compound & space group & system & method & remark & result & lab value \\
\hline
P2Te3 & C2/m & - & rVV10 & - & highest Gamma-point phonon wavenumber of the calculated cell 268.1 1/cm & - \\
LaYP$_2$ & P4/mmm, no. 123 & - & vdW-DF-C09 & - & mean density of states in a window of roughly ±0.4 eV centred on E$_F$ 0.156 states/eV per atom & - \\
ZnSiN$_2$ & R3m, no. 160 & at p = 20 GPa & rev-vdW-DF2 & - & volume 9.7 Å³ per atom & - \\
NbSi$_2$C$_3$ & I$\bar{4}$m2, no. 119 & - & PBEsol+DMFT & - & maximum dynamically screened moment of a d shell in the paramagnetic state 0.177 μB; largest instantaneous d-shell moment m$_{inst}$ 1.649 μB; m*/m$_{band}$ 1.105 & - \\
Ca8SnGeP2 & I4/mmm & - & r2SCAN & - & D$_{calc}$ 2.680 g/cm^3; avg. NN distance r$_{NN}$ 3.045 Å; cell parameter a 7.094 Å; c-axis lattice parameter 14.14 Å; average distance d$_{avg}$ from Ge to the 8 nearest atoms 3.063 Å; average distance d$_{avg}$ from Sn to the 8 nearest atoms 3.145 Å & - \\
NaBaP & P4/nmm, no. 129 & - & r2SCAN & - & volume 28.4 Å³ per atom & NaBaP (P-62m): volume = 28.37 Å³/atom (diffraction) \\
AlB$_2$N$_3$ & P3m1, no. 156 & at p = 2.5 GPa & rSCAN & - & calculated minimum direct energy gap 4.881 eV & - \\
FrAu$_2$CuSe$_2$ & C2/m, no. 12 & +2% uniaxial deformation along [010], cell otherwise fixed & optB88-vdW & - & calculated band gap 1.37 eV & - \\
Cs$_6$OSe$_2$ & P$\bar{3}$m1, no. 164 & - & PBEsol & - & mean high-frequency relative permittivity 4.552; n$_∞$ (orientational average) 2.134; extraordinary minus ordinary refractive index 0.017 & - \\
Ge$_5$SiN$_8$ & F$\bar{4}$3m, no. 216 & -1.5% (111) biaxial strain & PET-OMat-S (machine-learned potential) & - & directionally averaged lattice thermal conductivity κ$_L$ at 300 K 43.53 W m-1 K-1; phonon thermal conductivity κ$_{ph}$ in the plane normal to c at 300 K 43.23 W m-1 K-1; c-axis lattice thermal conductivity at 300 K 44.12 W m-1 K-1; directionally averaged lattice thermal conductivity at 300 K without isotope scattering 46.34 W m-1 K-1 & - \\
B2SiGe3P2 & C2 & - & LDA & - & highest Gamma-point phonon wavenumber of the calculated cell 736.7 1/cm; energy of mixing ΔE$_{mix}$ (reference states: BSi$_2$P and BGe$_2$P, both in space group I$\bar{4}$2d) 1.120 meV/atom & - \\
NaZnBi & P6$_3$mc, no. 186 & - & PET-OMat-S (machine-learned potential) & without LO-TO splitting & ω$_{max}$(Γ) 160 1/cm & - \\
BaLaPd2Sb2 & P-3m1 & - & PET-MAD-S 1.6 (machine-learned potential) & - & K$_0$ 64 GPa & - \\
Cd$_4$Zn$_2$SeS$_3$Te$_2$ & C2, no. 5 & -4.5% (001) biaxial strain & LDA & - & calculated minimum direct energy gap 0.424 eV & - \\
CaMgVI$_6$ & P312, no. 149 & +2% (0001) biaxial strain & MACE-MPA-0+D3(BJ) (machine-learned potential) & - & total energy per atom referenced to zero strain 4.375 meV/atom; average in-plane stress (σ$_{xx}$ + σ$_{yy}$)/2 (tensile > 0) 0.941 GPa & - \\
ZrNiSi & P6$_3$mc, no. 186 & cell parameters taken from TiNiSi & HSE06 & - & mean density of states in a window of roughly ±0.2 eV centred on E$_F$ 0.176 states/eV per atom & - \\